Computed values

We ran PET-OMat-S (machine-learned potential) on NbMo<sub>2</sub> (P-3m1) (+4.5% shear strain between [1-100] and [0001]) (remark: without LO-TO splitting) and found that its highest Γ-point phonon frequency is 238 cm-1.

When SrCaCd<sub>4</sub>Bi<sub>4</sub> (P2/m) (-1.5% biaxial strain in the (001) plane) is calculated with DFT-PBEsol, the strain energy is 3.192 meV per atom and the average in-plane stress (tensile positive) is -1.006 GPa.

We ran r2SCAN+rVV10 on Sn<sub>2</sub>AsI (Pmc2<sub>1</sub>) (remark: doubtful: it includes the strain energy of another functional's geometry) and found that its E<sub>form</sub> is -0.13 eV atom⁻¹.

We ran hybrid DFT (HSE06) on cubic cesium tin bromide (Pm-3m) (+0.8% biaxial strain in the (001) plane) and found that its calculated minimum direct band gap is 1.143 eV.

We ran SCAN on InGa<sub>5</sub>N<sub>6</sub> (P31m) and found that its calculated minimum direct band gap is 1.700 eV.

When Li2FeSe3 (C2/m) is calculated with PBE+U, the net magnetic moment μ is 0.67 μB/atom.

We ran SCAN on LaZn<sub>2</sub> (P6/mmm) and found that its density of states within about 0.2 eV of the Fermi energy is 0.775 states/eV per atom and its ⟨v<sub>F</sub>⟩ is 4.251 10⁵ m/s.

When beta-quartz germanium dioxide (P6<sub>2</sub>22) (at 6 GPa) is calculated with DFT-PBE (remark: doubtful), the calculated minimum direct band gap is 3.419 eV. Measurements on GeO2 (rutile, P42/mnm) at ambient pressure find a band gap of 4.68 eV.

When ordered Nb<sub>0.5</sub>Ta<sub>0.5</sub> (Cmmm) is calculated with DFT-PBE, the transverse acoustic velocity v<sub>T</sub> in polycrystalline form is 1.990 km s⁻¹ and the elastic Debye temperature θ<sub>D</sub> is 254.0 K. In the lab, Nb0.5Ta0.5 (alloy, Im-3m) shows a Debye temperature of 260 K (calorimetric, low-temperature specific heat).

We ran MACE-MPA-0 (machine-learned potential) on CdPbSn (Fmmm) (remark: without LO-TO splitting) and found that its highest Γ-point phonon frequency is 142 cm-1.

We ran DFT-PBEsol on B<sub>5</sub>AlP<sub>4</sub>As<sub>2</sub> (Cm) and found that its calculated energy gap is 0.61 eV.

When LaScTa2O8 (Cm) (+0.75% uniaxial strain along [001]) is calculated with SevenNet-0 (machine-learned potential), the volume per atom is 13.9 Å^3/atom.

When VPdNi (Imm2) is calculated with DFT-PBE, the theoretical density is 9.175 g cm⁻³, the ⟨d<sub>NN</sub>⟩ is 2.577 Å, the unit cell dimension a is 2.690 Å, the b-axis lattice constant is 3.597 Å, the lattice parameter c is 8.084 Å and the Pd-site bond length averaged over the 12 nearest neighbours is 2.655 Å.

We ran DFT (LDA) on δ2-molybdenum mononitride (+2.25% biaxial strain in the (0001) plane, other dimensions held) and found that its calculated energy gap is 0.00 eV. Measurements on unstrained MoN (P63mc) find a band gap of 0 eV (a metal, no gap).

We ran vdW-DF-C09 on ordered Zr<sub>1.5</sub>Ti<sub>1.5</sub>Hg (R32) and found that its volume per atom is 18.8 Å^3/atom.

When TiSi<sub>2</sub>O<sub>6</sub> (C222) (-1.5% biaxial strain in the (001) plane) is calculated with DFT-PBE (remark: doubtful), the electron effective mass is 3.28 m0.